Crystal	Space group	System	Method	Remark	Result	expt.
TaNb4C4	I4/m	-	r²SCAN	-	ħω_p (r²SCAN) 4.01 eV; ρ(300 K) for 8 nm × 8 nm wire from r2SCAN 43.9 μΩ-cm; Ziman resistivity ρ_e-ph at T = 77 K (r²SCAN) 3.55 μΩ-cm; electron transport lifetime τ_tr at 300 K (Drude model, r2SCAN) 8.6 fs; temperature coefficient of the phonon-limited resistivity at 300 K in r2SCAN 0.442 % per K; ratio of the largest to the smallest principal resistivity calculated with r2SCAN 1.27	-
Ca9Pb3O2	P-3m1	(01-12) surface	r²SCAN	-	ionization potential 2.07 eV	-
La3In5O12	Ia-3d	-	DD-r2SCANH with spin-orbit coupling	-	offset of the lowest direct gap above the band gap computed with DD-r²SCANH 0.00 eV	-
ZnGaPS	R3m	-	HSE06+D3	-	calculated band gap E_g 2.79 eV	-
Ga4SnSb2Se	I-42m	temperature: 300, mass of: Se, mass: 127.6	Boltzmann equation in r2SCAN+rVV10, with Se's mass set to 127.6	-	coherence fraction κ_C/(κ_P + κ_C) at 300 K from r2SCAN BTE calculations with one element's mass modified 1.03 %; relative weight of four-phonon processes in the scattering of heat-conducting phonons at 300 K after changing the mass of one atomic species (r2SCAN Boltzmann transport) 12.7 %; phonon mean free path at 50% cumulative lattice thermal conductivity at 300 K (BTE, r2SCAN, one element's mass changed) 233.1 nm; BTE-calculated LTC along the a axis at 300 K using r2SCAN with one element assigned a different mass 12.65 W/m·K; b-axis lattice thermal conductivity at 300 K (BTE, r2SCAN) with the atomic mass of one element changed 12.65 W/m·K; κ_ph ∥ c (300 K, phonon BTE, DFT-r2SCAN, modified mass for one element) 11.14 W/m·K	-
chalcopyrite CuGaTe2	I-42d	-	r2SCAN, without spin-orbit coupling, averaged at 300 K, over all directions	-	⟨m_h*⟩ 0.44 m_e	CuGaTe2 (I-42d): hole mass 0.65 m_e (powder, doped, 300 K, density-of-states mass from measured Seebeck and Hall data)
Sr3Al2P4	C2/c	-	time-dependent r2SCAN	-	energy of the dominant peak in the electron energy-loss spectrum from time-dependent DFT 14.8 eV	-
Sr5P8	C2/m	-	HSE	-	calculated direct band gap 1.91 eV	-
Bi2InTe4	R-3m	-	r2SCAN+rVV10	-	bulk elastic modulus 33 GPa	-
MnFe3Nb8O24	P2	-	r2SCAN+U	-	calculated direct band gap 1.92 eV; calculated E_g (with SOC) 1.91 eV	-
ilmenite-type ZnSnO3	-	-	r2SCANh	without LO-TO splitting	top zone-centre optical mode 650 cm^-1	-
CoAs2O6 (0001) surface	P-31m	-	r²SCAN	-	surface energy γ 0.89 J m⁻²	-
YWN3	C2/c	-	the Bethe-Salpeter equation for an X-ray absorption spectrum (on r2SCAN's bands)	at one of N's 3 sites	σ_abs at the first N K-edge XAS peak (BSE) 1.97 Mb	-
OsAsP	P2/m	-	r2SCAN+rVV10	-	mass density 10.37 g/cc; energy above the lowest-energy combination of other phases 42 meV/atom; E_coh per atom 5.48 eV per atom	-
La4InSb2	I-42d	-	r2SCAN+rVV10	-	shear modulus μ 28 GPa; modulus of elasticity in tension 71 GPa	-
CaRu2P2	I4/mmm	-	r2SCAN+rVV10	-	magnetization M 0.00 μB/atom	-
Bi4Ir6O19	I23	-	r²SCAN	-	shear modulus μ 53 GPa; modulus of elasticity in tension 138 GPa	-
Ruddlesden-Popper Sr2TiO4	I4/mmm	-	r2SCAN+rVV10	-	mass density 5.06 g/cc; energy above the lowest-energy combination of other phases -10 meV/atom; E_coh per atom 6.29 eV per atom	density 4.7 g/cm³
MnAu (110) surface	P4/mmm	-	r²SCAN	-	work function Φ 4.60 eV	-
SrLaMnNbO6	P21	-	HSE06, on the structure from r2SCAN	-	electronic dielectric constant 4.44	-
BaPd2As2	P4/mmm	element: Ba	PBEsol, harmonic	-	PBEsol rms displacement of Ba along one axis at 298 K 0.098 Å	-
Ta2Co6B	Fm-3m	-	revTPSS	-	cell volume per atom 10.9 Å^3/atom	-
Ge3Te4	R-3m	-	HSEsol	-	calculated band gap E_g 0.00 eV	-
Zn2GeSe4	I-42m	-	r2SCAN+rVV10	-	magnetization M 0.00 μB/atom	-
ZnMoO4	P2/c	gap: own, wavelength: 589, thickness: 500	r2SCAN with independent particles and r2SCANh's gap	-	polarization-dependent absorption edge shift 0.28 eV; α(589 nm) 0.00 per μm; photovoltaic efficiency limit for an absorber thickness of 500 nm 1.2 %; electronic contribution to the relative permittivity at the independent-particle level 5.69; Abbe value 15.9	-
GdCdGa	P-62m	-	r2SCAN, with independent particles	-	k_film(248 nm) 2.28; index of refraction of the film at 248 nm 1.48	-
Mg5SeS4	I4/mmm	-	phonons at Γ and the response to a field (r2SCAN)	-	AMSET input static dielectric constant ε_0 15.8; effective polar optical phonon energy 47 meV	-
InVO4-V	-	-	r²SCAN	without LO-TO splitting	top zone-centre optical mode 827 cm^-1	InVO4 (Cmcm): highest zone-centre phonon 918 cm⁻¹ (Raman)
Pt2Al	Pmma	-	r2SCAN, from the Fermi surface	-	mean plasma energy ħω_p 1.91 eV	-
alpha-As2Te3	-	-	r2SCAN+D4	-	mass density 5.98 g/cc; energy above the lowest-energy combination of other phases -3 meV/atom	density 6.25 g/cm³ (monoclinic)
Ga3O3(AsO4)	R3m	-	HSE	-	calculated direct band gap 4.73 eV	-
MgGeP2	I-42d	carriers: holes	PBEsol, with HSE06's band energies	-	mobility of holes along the most favourable axis, computed using full matrix elements 440 cm² V⁻¹ s⁻¹; hole mobility perpendicular to the c axis in a tetragonal, trigonal or hexagonal crystal 250 cm² V⁻¹ s⁻¹; μ_h along c (tetragonal, trigonal or hexagonal) 440 cm² V⁻¹ s⁻¹; hole weighted mobility μ_w (mobility × DOS mass^(3/2)) 91 cm² V⁻¹ s⁻¹; hole transport lifetime τ_tr 85 fs; abs(S) at n_h = 10¹⁸ cm⁻³ (same model) 340 μV/K	-